Calculated properties

At the r2SCAN level, barium zinc oxysulfide (No. 63) shows a formation energy per atom of -2.06 eV per atom.

At the G0W0 from r2SCAN, plus r2SCAN's shift by spin-orbit coupling level, gamma-CsPbI3 (Pnma) (on the r2SCAN+rVV10 structure) shows a computed minimum vertical gap between the valence and conduction bands of 1.97 eV.

At the r2SCANh level, C40 NbSi2 (P6222) shows a volume of 14.4 Å3/atom. In experiments on NbSi2 (P6222), the volume is 14.60 Å³/atom (diffraction).

At the SCAN level, A15 V3Ir (No. 223) shows a formation energy per atom of -0.68 eV per atom.

At the HSE06 level, Tl2Hg3S4 (No. 15) shows a computed electronic band gap of 2.50 eV. As measured, it has an optical gap of 2.05 eV (at an unstated temperature).

According to r2SCANh, B2 YAg has a cell length a of 3.629 angstrom. Experiment gives it a = 3.619 Å (300 K).

At the r2SCAN with independent particles and HSE06's gap, where absorption reaches 1 per μm level, ZrW2O8 (P213) (on the r2SCAN structure) (remark: by direct transitions alone, 0.07 eV above the indirect gap) shows a computed optical band gap of 5.27 eV. Measurements on it find a band gap of 4.0 eV (powder).

According to r2SCAN, cubic thorium dioxide has a volume of 14.7 Å3/atom. When ThO2 (Fm-3m) is measured, the volume is 14.63 Å³/atom (diffraction).

According to HSEsol, D024 ZrPd3 (P63/mmc) has a formation energy per atom of -0.99 eV per atom. When ZrPd3 (P63/mmc) is measured, the formation enthalpy is -337.6 kJ/mol (powder, direct synthesis calorimetry).

At the HSE06+D3 level, rubidium titanyl arsenate (No. 33) shows a cell length a of 13.144 angstrom, a b-axis lattice constant of 6.633 angstrom and a c lattice constant of 10.650 angstrom. In experiments on it, a = 13.218, b = 6.65, c = 10.761 Å (10 K, diffraction, on the paper's own axes).

At the HSE06, corrected for spin-orbit coupling level, matlockite-type lead fluorobromide shows a computed electronic band gap of 3.27 eV.

According to HSE06, SrCd2Sb2 (P-3m1) has a cell length a of 4.745 angstrom and a c lattice constant of 7.857 angstrom. Experiment gives SrCd2Sb2 (P-3m1) a = 4.709, c = 7.822 Å (diffraction).